{"compound": "Hg2 S1 Te1", "space_group": "P-4m2", "method": "DFT-PBEsol", "bulk modulus [GPa]": 49}
{"compound": "B6 La1", "space_group": "Pm-3m", "method": "DFT-PBEsol", "density of states within about 0.2 eV of the Fermi level [states/eV per atom]": 0.128, "shear modulus (Hill average) [GPa]": 134.1, "Young's modulus (Hill average) [GPa]": 322.5, "elastic constant C11 [GPa]": 489.5, "elastic constant C12 [GPa]": 26.37, "elastic constant C44 [GPa]": 91.46, "lab value": "Young's modulus 479 GPa (298 K), C11 474 GPa (single crystal, 200 K, ultrasonic), C12 18.2 GPa (single crystal, 300 K, sound velocity), C44 84 GPa (single crystal, 200 K, ultrasonic)"}
{"compound": "zinc blende ZnSe", "space_group": "F-43m", "system": "biaxial ε∥ = +0.8%, (001) plane", "method": "DFT-PBEsol", "density [g/cm³]": 5.316, "mean distance to the nearest neighbour [Å]": 2.447, "shortest distance from Se to its first shell of neighbours [Å]": 2.447, "longest distance from Se to its first shell of neighbours [Å]": 2.447, "strain normal to the (001) plane [%]": -0.960, "lab value": "unstrained ZnSe (F-43m): density 5.26 g/cm³ (300 K)"}
{"compound": "rock-salt YAs", "space_group": "Fm-3m", "method": "DFT-r2SCAN", "volume [Å³/atom]": 24.7, "lab value": "volume 24.21 Å³/atom (diffraction)"}
{"compound": "Cu2 Nb1 Ti1", "space_group": "Pmmm", "method": "DFT-PBEsol", "Poisson's ratio (Hill average)": 0.350, "longitudinal speed of sound in a polycrystal [km/s]": 5.412, "transverse speed of sound in a polycrystal [km/s]": 2.600, "elastic Debye temperature [K]": 360.6}
{"compound": "ZrW2", "space_group": "Fd-3m", "system": "+1% biaxial strain in the (110) plane", "method": "rev-vdW-DF2", "density of states within about 0.2 eV of the Fermi level [states/eV per atom]": 0.466}
{"compound": "Ag", "space_group": "Fm-3m", "method": "DFT-r2SCAN", "remark": "doubtful", "density of states within about 0.2 eV of the Fermi level [states/eV per atom]": 0.259}
{"compound": "zinc-blende ZnS", "space_group": "F-43m", "method": "DFT-PBEsol", "volume [Å³/atom]": 19.2, "lab value": "volume 19.78 Å³/atom (diffraction)"}
{"compound": "MoWC2", "space_group": "Pmm2", "system": "1 + 1 superlattice", "method": "PET-OMat-S (machine-learned potential)", "volume [Å³/atom]": 10.5}
{"compound": "Al1 As1 In2 P2", "space_group": "P3m1", "method": "GFN1-xTB (tight binding)", "shear modulus (Hill average) [GPa]": 21.53, "Young's modulus (Hill average) [GPa]": 58.12, "elastic constant C11 [GPa]": 100.7, "elastic constant C12 [GPa]": 54.22, "elastic constant C13 [GPa]": 43.54, "elastic constant C33 [GPa]": 97.16}
{"compound": "beta-BeO", "method": "GW (G0W0 from PBEsol)", "theoretical smallest direct gap [eV]": 9.986, "lab value": "BeO (P63mc): band gap 10.6 eV"}
{"compound": "perovskite KZnF3", "space_group": "Pm-3m", "method": "DFT-r2SCAN", "theoretical band gap [eV]": 4.54}